First-principles data

Hf2Ni2GaBi in Fdd2; PBEsol; lattice parameter a: 8.492 Å; cell length b: 8.506 Å; lattice parameter c: 11.95 Å
Ca2MgCu3Sn4 in C222, Li atom occupying a Cu lattice site (8-fold site), sublattice concentration 1/9; PBEsol; lattice parameter a: 6.143 Å; cell length b: 6.160 Å; lattice parameter c: 11.59 Å; mean distance between the dopant and its 8 nearest neighbours: 2.974 Å; volumetric strain based on volume per atom: 1.284 %
AgHg2AlTe4 in I-42m, Zn atom occupying a Hg lattice site, sublattice concentration 1/8; r2SCAN; lattice parameter a: 6.475 Å; lattice parameter c: 12.45 Å; mean distance between the dopant and its 4 nearest neighbours: 2.675 Å; volumetric strain based on volume per atom: -1.346 %
PdBr2 in P4_2/mnm, Se atom occupying a Br lattice site, with 6.25% selenium; rev-vdW-DF2; lattice parameter a: 6.200 Å; lattice parameter c: 3.873 Å; mean distance between the dopant and its 3 nearest neighbours: 2.507 Å; volumetric strain based on volume per atom: -0.165 %
Nb in P63/mmc; r2SCAN; lattice parameter a: 5.475 Å; lattice parameter c: 8.657 Å; ρ: 8.237 g/cm^3; nearest-neighbor distance averaged over all atoms: 2.822 Å; minimum distance between any two atoms: 2.670 Å [lab value: Nb (Im-3m): density = 8.57 g/cm³ (at STP)]
Heusler ZrCu2In; r2SCAN; lattice parameter a: 6.387 Å; ρ: 8.494 g/cm^3; nearest-neighbor distance averaged over all atoms: 2.765 Å; minimum distance between any two atoms: 2.765 Å [lab value: a = 6.338 Å]
Mn2FeGa in P4/mmm; PBEsol; lattice parameter a: 3.816 Å; lattice parameter c: 3.182 Å
Rb2BaCd2Se4 in C2/m; HSE06; lattice parameter a: 17.39 Å; cell length b: 4.490 Å; lattice parameter c: 8.617 Å; ρ: 4.528 g/cm^3; nearest-neighbor distance averaged over all atoms: 2.922 Å; conventional unit-cell parameter β: 112.3 deg
Sr5Cu3 in Fmmm; r2SCAN; lattice parameter a: 11.52 Å; cell length b: 11.52 Å; lattice parameter c: 15.93 Å
MgLa2Al in P4/mmm, Zn substituting for Al, 1 in 8; r2SCAN; lattice parameter a: 3.840 Å; lattice parameter c: 8.019 Å; mean distance between the dopant and its 8 nearest neighbours: 3.250 Å; volumetric strain based on volume per atom: -0.306 %
HgZn2S2Te in P3m1; r2SCAN; lattice parameter a: 4.077 Å; lattice parameter c: 20.38 Å
HfZrAuAg in P4mm; r2SCAN; lattice parameter a: 3.485 Å; lattice parameter c: 6.459 Å
alpha-PbO2 in Pbcn, Fe atom occupying a Pb lattice site, with 25% iron; r2SCAN; lattice parameter a: 4.918 Å; cell length b: 5.787 Å; lattice parameter c: 5.265 Å; mean distance between the dopant and its 6 nearest neighbours: 1.885 Å; volumetric strain based on volume per atom: -9.201 %
Ba2HfOS3 in Immm; r2SCAN; lattice parameter a: 4.142 Å; cell length b: 5.037 Å; lattice parameter c: 16.27 Å
CoNi3Al3 in Imm2; r2SCAN; lattice parameter a: 2.687 Å; cell length b: 3.446 Å; lattice parameter c: 18.12 Å; ρ: 6.254 g/cm^3; nearest-neighbor distance averaged over all atoms: 2.441 Å; minimum distance between any two atoms: 2.408 Å
TlCu2InCl6 in R-3, Pb atom occupying an In lattice site, sublattice concentration 1/4; r2SCAN; lattice parameter a: 6.725 Å; lattice parameter c: 21.91 Å; mean distance between the dopant and its 6 nearest neighbours: 2.885 Å; volumetric strain based on volume per atom: 3.240 %
Ti4Ge2SnPb in P2/m; r2SCAN; lattice parameter a: 6.262 Å; cell length b: 3.597 Å; ρ: 7.018 g/cm^3; nearest-neighbor distance averaged over all atoms: 2.625 Å; average distance d_avg from Sn to the 6 nearest atoms: 2.894 Å
TaVO5 in P4/nmm, Ti substituting for V, 1 in 4; r2SCAN; lattice parameter a: 6.852 Å; lattice parameter c: 3.983 Å; mean distance between the dopant and its 4 nearest neighbours: 1.806 Å; volumetric strain based on volume per atom: 1.105 %
Mg3Cd2Zn3O8 in Pm; r2SCAN; lattice parameter a: 5.719 Å; cell length b: 3.321 Å; lattice parameter c: 10.82 Å
wurtzite-stannite MgCu2SiS4, Sb atom occupying a Si lattice site, sublattice concentration 1/4; r2SCAN; lattice parameter a: 7.596 Å; cell length b: 6.486 Å; lattice parameter c: 6.254 Å; mean distance between the dopant and its 4 nearest neighbours: 2.514 Å; volumetric strain based on volume per atom: 3.349 %
BaGaGeH in P3m1; HSE06; lattice parameter a: 4.335 Å; lattice parameter c: 5.233 Å; ρ: 5.473 g/cm^3; nearest-neighbor distance averaged over all atoms: 2.151 Å; minimum distance between any two atoms: 1.733 Å [lab value: a = 4.334, c = 5.189 Å (diffraction)]
Ir4W4PO19 in Cm; r2SCAN; lattice parameter a: 13.41 Å; cell length b: 7.513 Å; lattice parameter c: 8.665 Å
Pt2Ni2GeSi in P4mm; r2SCAN; lattice parameter a: 3.592 Å; lattice parameter c: 6.094 Å
Fe2RhAu in P4/mmm; PBEsol; lattice parameter a: 3.811 Å; lattice parameter c: 3.722 Å
Au4InBi in Cmcm, Pb atom occupying an In lattice site, with 12.5% lead; r2SCAN; lattice parameter a: 3.887 Å; cell length b: 18.87 Å; lattice parameter c: 6.958 Å; mean distance between the dopant and its 6 nearest neighbours: 2.990 Å; volumetric strain based on volume per atom: 0.561 %
C54-TiSi2; r2SCAN; lattice parameter a: 4.779 Å; cell length b: 8.225 Å; lattice parameter c: 8.523 Å [lab value: a = 4.8, b = 8.268, c = 8.552 Å (diffraction, on the paper's own axes)]
galena (PbS) in Fm-3m, Bi substituting for Pb, 1 in 16; r2SCAN; lattice parameter a: 5.969 Å; mean distance between the dopant and its 6 nearest neighbours: 2.902 Å; volumetric strain based on volume per atom: -0.296 %
Y2Pd3PtGe4 in C222; r2SCAN; lattice parameter a: 5.936 Å; cell length b: 5.948 Å; lattice parameter c: 10.37 Å
InScTl2Se4 in P2/m; r2SCAN; lattice parameter a: 6.982 Å; cell length b: 3.994 Å; lattice parameter c: 8.067 Å; ρ: 6.830 g/cm^3; nearest-neighbor distance averaged over all atoms: 2.887 Å; average distance d_avg from In to the 6 nearest atoms: 2.782 Å
L12 MnPt3 in Pm-3m, Ge atom occupying a Mn lattice site, sublattice concentration 1/8; r2SCAN; lattice parameter a: 3.913 Å; mean distance between the dopant and its 12 nearest neighbours: 2.772 Å; volumetric strain based on volume per atom: 0.298 %
Fe5Al2Si in Fmmm, Ge substituting for Al, 1 in 8; PBEsol; lattice parameter a: 5.554 Å; cell length b: 5.560 Å; lattice parameter c: 11.22 Å; mean distance between the dopant and its 14 nearest neighbours: 2.602 Å; volumetric strain based on volume per atom: 0.091 %
In2Te5(I); r2SCAN+D3(BJ); lattice parameter a: 4.345 Å; cell length b: 16.64 Å; lattice parameter c: 13.65 Å; conventional unit-cell parameter β: 91.31 deg [lab value: a = 4.39, b = 16.39, c = 13.52 Å (on the paper's own axes)]